Sb2Se2S [No. 62] by r2SCAN+D4 → bulk modulus 23 GPa
BiGaTeO6 [No. 149] by r2SCAN meta-GGA → bulk modulus 151 GPa
Zn2SeS [No. 115] by DFT (PBEsol) → bulk modulus 72 GPa
Ho2Mn2Co15 intermetallic [No. 166] by r2SCAN meta-GGA → bulk modulus 158 GPa
ScHf6N [C2/c] by DFT (PBEsol) → bulk modulus 118 GPa
Ta5H3 [P1] by r2SCAN meta-GGA → bulk modulus 213 GPa
Hf3Sn2 intermetallic [No. 127] by r2SCAN meta-GGA → bulk modulus 121 GPa
Hf2ZrN2 [R-3m] by r2SCAN meta-GGA → bulk modulus 217 GPa
tantalum molybdenum boride (TaMo2B2) [No. 65] by r2SCAN meta-GGA → bulk modulus 302 GPa
rubidium dysprosium cadmium selenide (RbDyCdSe3) [No. 63] by r2SCAN+rVV10 → bulk modulus 28 GPa
o-thulium manganite by r2SCAN+U → bulk modulus 183 GPa
CoZn3 [P63/mmc] by r2SCAN meta-GGA → bulk modulus 118 GPa
Ho6Cu2In intermetallic [No. 71] by r2SCAN meta-GGA → bulk modulus 59 GPa
Sr15Cu8InIr8O48 [No. 1] by r2SCAN+U → bulk modulus 125 GPa
copper zirconium tungsten nitride (CuZr24W7N48) [No. 8] by r2SCAN meta-GGA → bulk modulus 190 GPa
C14 Laves phase TiFe2 [No. 194] by r2SCAN meta-GGA → bulk modulus 146 GPa; vs measured: bulk modulus 193 GPa (powder, energy-dispersive XRD in diamond anvil cell)
HfTiTc intermetallic [No. 74] by r2SCAN meta-GGA → bulk modulus 171 GPa
Ti2VPd [Fm-3m] by r2SCAN meta-GGA → bulk modulus 137 GPa
WMo7Br16Cl8 [No. 8] by r2SCAN+U+rVV10 → bulk modulus 14 GPa
Y7Al24NbO48 [P1] by r2SCAN meta-GGA → bulk modulus 171 GPa
PdSbSe [P213] by r2SCAN meta-GGA → bulk modulus 91 GPa
Sc4FeAl3 intermetallic [No. 229] by r2SCAN meta-GGA → bulk modulus 78 GPa
LiBiSn3Te5 [R3m] by r2SCAN+rVV10 → bulk modulus 36 GPa
ZnGa8V7O24 [P-3m1] by r2SCAN+U → bulk modulus 213 GPa